DFT results

When a (11-20)-oriented surface of SnGeSeTe (R3m, #160) (8.4 Å thin film) is calculated with GGA-PBE, the computed band gap E_g is 0.59 eV.
We ran BLYP on a (110)-oriented surface of thortveitite-type indium germanate (C2/m, #12) (15.9 Å thin film) and found that its computed smallest direct gap is 1.627 eV. Experiment gives bulk In2Ge2O7 (C2/m) a band gap of 4.43 eV.
When Ta2O5 (tantalum pentoxide) (Cmmm, #65) is calculated with GGA-PBE, the atomic volume is 14.1 Å³ per atom. In experiments on Ta2O5 (Pmmm), the volume is 12.73 Å³/atom (diffraction).
We ran GGA-PBEsol on a (010)-oriented surface of InGaAlSb3 (Imm2, #44) (4.4 Å thin film) and found that its EA is 4.06 eV.
We ran GGA-PBE on a (010)-oriented surface of TeO2 (tellurium dioxide) (P212121, #19) (9.9 Å thin film) and found that its ionization potential is 5.03 eV.
When fcc copper is calculated with GGA-PBE, the electronic DOS in a window of about ±0.2 eV centered on the Fermi energy is 0.295 states/eV per atom and the mean magnitude of the group velocity on the Fermi surface is 11.04 10⁵ m/s.
When In3AlGa2N6 (P31m) is calculated with PW91 (remark: doubtful: it includes the strain energy of another functional's geometry), the ΔE_mix vs. P3m1 InAlN2 and P3m1 InGaN2 is -0.125 meV atom⁻¹.
We ran GGA-PBE on FeNi3B4 (Pm, #6) (remark: doubtful: it includes the strain energy of another functional's geometry) and found that its ΔE_mix vs. Pnma FeB and Pnma NiB is -18.46 meV atom⁻¹.
We ran TPSS on HfZrCN (R3m) and found that its electronic DOS in a window of about ±0.4 eV centered on the Fermi energy is 0.235 states/eV per atom.
When Hf2TiVSi8 (Cm, #8) is calculated with GGA-PBE, the computed band gap E_g is 0.00 eV.
We ran GGA-PBE on the neutral carbon interstitial in TaNb2N3 (P-6m2, #187) (24-atom supercell, elemental reference states) (remark: doubtful: it includes the strain energy of another functional's geometry) and found that its formation enthalpy is 6.39 eV.
We ran SevenNet-l3i5 (machine-learned potential) on aluminum-site silicon in CsCl-type ruthenium aluminide (substitution level 1/16) and found that its substitutional energy is -0.42 eV.
We ran GGA-PBE on a (010)-oriented surface of BeNi3Al2 (Cmmm, #65) (6.0 Å thin film) and found that its surface energy γ is 1.43 J m-2.
We ran GGA-PBE on SnSiO4 (Pmn21, #31) and found that its unit-cell parameter a is 2.986 Å, its lattice parameter b is 9.185 Å, its c-axis lattice parameter is 4.474 Å, its calculated density is 5.705 g/cm3, its nearest-neighbor distance averaged over all atoms is 1.874 Å and its average distance from Si to its 6 nearest neighbors is 1.855 Å.
When Ni substituting for Ir in A15 V3Ir (Pm-3n) (25% Ni) is calculated with r²SCAN, the electronic DOS in a window of about ±0.4 eV centered on the Fermi energy is 0.855 states/eV per atom.
When the (110) surface of AgGaTe2 (I-42d) (11.1 Å film) is calculated with GGA-PBEsol, the EA is 3.96 eV.
When InGa2Al3P3As3 (Cm) is calculated with GFN1-xTB (tight binding), the aggregate compressional wave velocity V_P is 5.010 km/s, the transverse wave speed c_T in a polycrystalline solid is 2.674 km/s and the elastic-constant Debye temperature T_D is 314.7 K.
We ran LDA on the neutral zirconium vacancy (site 2 of 2) in Zr2SiGeO8 (I-4, #82) (24-atom supercell) and found that its computed maximum gap around the Fermi energy is 3.201 eV and its computed energy gap between occupied and unoccupied states is 0.000 eV.
When a (100)-oriented surface of AlCu (C2/m, #12) (3.8 Å thin film) is calculated with r²SCAN, the computed band gap E_g is 0.00 eV. Measurements on bulk AlCu (body-centered orthorhombic) find a band gap of 0 eV (metallic, no gap).
When the (100) surface of HfTa4C5 (C2/m) (18.3 Å film) is calculated with GGA-PBE, the work function φ is 4.45 eV.
We ran HSEsol on neutral gallium on the aluminum site (site 3 of 3) in Al3GaO6 (Cm, #8) (30-atom supercell) and found that its computed maximum gap around the Fermi energy is 5.487 eV and its computed energy gap between occupied and unoccupied states is 5.487 eV. In experiments on Al3GaO6 (alloy, R-3c), the band gap is 7.88 eV (film, XPS energy-loss onset).
When a nanosheet of Mo4Se5S3 is calculated with r²SCAN (remark: doubtful: it includes the strain energy of another functional's geometry), the formation energy from the elements is -0.82 eV atom⁻¹.
We ran HSE06 on a (001)-oriented surface of GeSiN2O (P21, #4) (9.6 Å thin film) and found that its computed smallest direct gap is 4.427 eV.
We ran GGA-PBEsol on the neutral hafnium vacancy in HfPtSi (F-43m, #216) (24-atom supercell, elemental reference states) and found that its formation enthalpy is 5.34 eV.
We ran GGA-PBEsol on a (11-20) film of LiPd (about 10 Å thick, with Cd for the outermost Li) and found that its work function φ is 4.35 eV.
We ran GGA-PBE on the neutral hydrogen interstitial in Ni2GeSi (Pmm2, #25) (32-atom supercell) and found that its max. displacement of host atoms is 0.278 Å.
When Cs4Pb4BrCl11 (Pm) is calculated with GGA-PBEsol, the effective mass of electrons is 0.76 m_0.
We ran PBEsol+D3 on a (11-20)-oriented surface of LiNbO3-type zinc metagermanate (10.1 Å thin film) (remark: doubtful: it includes the strain energy of another functional's geometry) and found that its surface energy γ is 1.75 J m-2.
When neutral antimony on the phosphorus site in In3PSb2 (P3m1, #156) (24-atom supercell, elemental reference states) is calculated with GGA-PBE, the formation enthalpy is -0.03 eV.
When a (100)-oriented surface of β-gallium oxide (C2/m, #12) (12.1 Å thin film) is calculated with HSE06@PBE, the EA is 4.75 eV. As measured, it has an electron affinity of 4 eV (single crystal, (100) face, photoemission spectroscopy).
When a (11-20)-oriented surface of Cr2SbTe (P-6m2, #187) (8.0 Å thin film) is calculated with LDA, the electronic DOS in a window of about ±0.2 eV centered on the Fermi energy is 0.574 states/eV per atom, the spin polarization P close to the Fermi level is 25.17 % and the max. atomic spin moment m_s is 3.808 μB.
When the neutral nitrogen vacancy in V4C3N (Pm-3m, #221) (32-atom supercell, elemental reference states) is calculated with MACE-MPA-0 (machine-learned potential), the formation enthalpy is 0.70 eV.